Calculated properties

crystal & symmetry & case & functional & remark & calculated minimum direct band gap [eV] & measured \\
\hline
ZnMgO$_{2}$ & R$\bar{3}$m, #166 & - & GGA-PBEsol & - & 2.726 & ZnMgO2 (alloy, P63mc): band gap = 4.5 eV (film) \\
B$_{6}$N$_{5}$P & Cm, #8 & +2% biaxial strain in the (010) plane & r²SCAN & - & 2.127 & - \\
GaCu$_{2}$ScO$_{4}$ & P$\bar{3}$m1, #164 & - & GW (G0W0 from PBE) & - & 2.825 & - \\
Ge$_{5}$O$_{6}$ & P2$_{1}$/c, #14 & - & HSE06@PBE & - & 3.044 & - \\
InGaS3 & C2/m & +0.5% biaxial strain in the (001) plane & rev-vdW-DF2 & - & 0.568 & unstrained InGaS3 (P61): band gap = 2.73 eV (imaging spectroscopic ellipsometry) \\
ZnCdGa4O8 & F-43m & at 10 GPa & DFT-LDA & - & 2.296 & - \\
AlGa$_{2}$P$_{3}$ & P3m1, #156 & - & GW (G0W0 from LDA) & - & 2.896 & - \\
rock-salt YN & - & -0.8% uniaxial strain along [110] & B3LYP & - & 2.037 & unstrained YN (Fm-3m): smallest direct gap = 1.45 eV (powder, optical absorption edge) \\
Sc2InGaO6 & P-3m1 & +0.8% biaxial strain in the (0001) plane & PW91 & - & 2.088 & - \\
W$_{2}$Se$_{3}$Te & P3m1, #156 & at 8 GPa & DFT-LDA & - & 1.268 & - \\
In$_{3}$P$_{2}$As & P6$_{3}$mc, #186 & - & PBE0@PBE & - & 1.765 & - \\
Pb4SSeTe2 & Pmm2 & - & SCAN & - & 0.594 & - \\
NaCl & - & +2% uniaxial strain along [001], other dimensions held & GW (G0W0 from PBEsol) & - & 7.905 & unstrained NaCl (Fm-3m): band gap = 8.6 eV (298 K) \\
orthorhombic tridymite (SiO$_{2}$) & C222$_{1}$, #20 & - & PBE0@PBE & - & 8.125 & SiO2 (P42/mnm): optical gap = 8.75 eV (single crystal, 290 K, optical absorption threshold) \\
PbScSe$_{2}$I & I$\bar{4}$m2, #119 & - & HSEsol & - & 1.610 & - \\
GeSnSe$_{4}$ & - & 2D form, +3.2% biaxial strain in its plane & GGA-PBE & - & 0.560 & - \\
MgZnHf2O6 & R3 & - & GW (G0W0 from PBE) & - & 6.449 & - \\
B$_{6}$AsSb$_{5}$ & P3m1, #156 & - & TPSS & - & 0.703 & - \\
TiZr$_{2}$HfO$_{8}$ & I$\bar{4}$2m, #121 & - & HSE & - & 5.246 & - \\
Cd$_{3}$Se$_{3}$O$_{10}$ & P2$_{1}$, #4 & -4.5% biaxial strain in the (010) plane & GGA-PBE & - & 3.263 & unstrained Cd3Se3O10 (P21): band gap = 4.39 eV (298 K, UV-vis diffuse reflectance) \\
Na4P3Br3 & Imm2 & - & HSE06@PBE & - & 2.434 & - \\
Ga$_{3}$PAs$_{2}$ & Imm2, #44 & - & HSE06+D4 & - & 1.849 & - \\
Zr$_{2}$PbBaO$_{6}$ & Pmm2, #25 & +3% biaxial strain in the (100) plane & HSE & - & 4.857 & - \\
wurtzite SiGe & - & - & r²SCAN & - & 0.777 & - \\
AlGaO$_{3}$ & R3, #146 & - & HSE06@PBE & - & 5.426 & AlGaO3 (alloy, R-3c): band gap = 6.45 eV (film, XPS energy-loss onset) \\
SnPbTe$_{2}$ & R$\bar{3}$m, #166 & - & HSE & - & 0.512 & - \\
ZnCdO$_{2}$ & Cm, #8 & - & GGA-PBE & doubtful: the gap is so narrow that the bands may be crossed or inverted & 0.084 & - \\
BaSrHf2O6 & P4/mmm & - & WC & - & 3.685 & - \\
MgLiAs & F$\bar{4}$3m, #216 & -0.75% uniaxial strain along [001] & HSE06@PBE & - & 2.352 & - \\
Mo$_{2}$AlKO$_{8}$ & P$\bar{3}$m1, #164 & at 6 GPa & GW (G0W0 from PBE) & - & 6.413 & - \\
SiTe$_{2}$ & I$\bar{4}$2d, #122 & - & GLLB-SC & - & 2.021 & - \\
Ga$_{2}$TeSe & - & 2D form & HSE & - & 2.092 & - \\